DFT results

HSE06 run on CuIn3(110) surface (P21/m), 7.1 Å thick finished: E_vac − E_F = 3.92 eV
HSE06 run on BaRhPdSb2, slab cut parallel to the (100) plane, thickness ≈ 9 Å, indices referred to the ordered cell finished: E_vac − E_F = 3.92 eV
PBEsol run on PdCoO2 delafossite(11-20) surface, 7.0 Å thick finished: E_vac − E_F = 4.61 eV; vs experimental value: PdCoO2 (R-3m): work function = 7.8 eV (single crystal, (0001) face, scanning tunnelling microscopy)
LDA run on Nb3Se2 (I4/mmm), two-dimensional crystal, 2-layer finished: E_vac − E_F = 4.17 eV